Computed values

Compound  Symmetry  Case  Functional  Remark  Result  measured
Ba₃Bi₂O₆  No. 139  -  r2SCAN meta-GGA  -  shear modulus 32 GPa; Young's modulus 85 GPa  -
Na₆Pb₃P₄S₁₆  No. 160  -  r2SCAN meta-GGA  -  volume 23.5 Å³ per atom  volume = 23.25 Å³/atom (293 K, diffraction)
lanthanum(III) molybdate  No. 15  -  HSE06 hybrid DFT  -  volume 15.3 Å³ per atom  volume = 15.21 Å³/atom (diffraction)
GeF4  I-43m  -  optB86b-vdW  -  density 3.04 g/cm³; energy above competing phases -526 meV/atom  density = 3.148 g/cm³ (solid)
K2MgMoO2(AsO4)2  P1  (100) surface, on: cation  r2SCAN meta-GGA  with the H2O and NH3 split  adsorption energy of H2O on a metal or metalloid ion less that of NH3 -0.67 eV  -
ZnRhB₄C₁₆N₁₆  No. 12  -  r2SCAN+rVV10  -  bulk modulus 22 GPa  -
Mo₃S₃I  No. 148  -  r2SCAN+rVV10  -  energy of formation -0.74 eV per atom  -
CaCdSe₂  No. 115  -  HSE06 hybrid DFT  -  theoretical least direct gap 2.65 eV  -
CuGePS  Pca21  -  HSE06 hybrid DFT  -  theoretical band gap 1.28 eV  -
AuCd₈In₁₅Ge₈As₃₂ (121) surface  No. 82  -  r2SCAN+rVV10  -  surface energy 0.76 J/m²  -
Cu2Al2Te3S  C2  neutral S vacancy  r2SCAN meta-GGA  -  change of the net moment by a vacancy 0.00 μB  -
scheelite-type strontium molybdate  No. 88  -  HSE06 hybrid DFT  -  theoretical least direct gap 5.24 eV  -
TbRuCu  No. 74  -  r2SCAN+rVV10  -  energy of formation -0.32 eV per atom  -
Ba₂SrWO₆  No. 12  -  r2SCAN+rVV10  -  shear modulus 37 GPa; Young's modulus 100 GPa  -
low-pressure magnesium boron nitride  -  -  r2SCAN meta-GGA  -  energy of formation -1.04 eV per atom  -
Co₂AsTe₂  No. 194  -  r2SCAN meta-GGA  -  shear modulus 16 GPa; Young's modulus 41 GPa  -
Cu₂IrO₆  No. 58  -  r2SCAN meta-GGA  -  shear modulus 60 GPa; Young's modulus 154 GPa  -
NiAsO₃ (0001) surface  No. 162  -  r2SCAN+U  -  work function 5.89 eV  -
Gd₂W₄O₁₅  No. 14  neutral vacancy on the W sublattice (V_{W})  r2SCAN meta-GGA  -  change of the net moment by a vacancy 2 μB  -
CuMg₇Sc₁₆O₃₂ (100) surface  No. 215  -  r2SCAN meta-GGA  -  ionization potential 5.33 eV  -
HfNiAl  No. 189  -  r2SCAN meta-GGA  -  elongation of the equilibrium shape 1; flatness of the equilibrium shape 1.064; share of the equilibrium shape on its main form of face 47 %; mean surface energy of the equilibrium shape 2.19 J/m²; formation energy of a 5 nm particle -0.413 eV per atom; sphericity of the equilibrium shape 0.97  -
ScRh₂Tl (331) surface  No. 225  -  r2SCAN meta-GGA  -  work function 3.85 eV  -
MoRu₄Al₃  No. 139  -  r2SCAN meta-GGA  -  shear modulus 127 GPa; Young's modulus 325 GPa  -
rock-salt scandium nitride  -  -  r2SCANh  -  net moment 0.00 μB per atom  -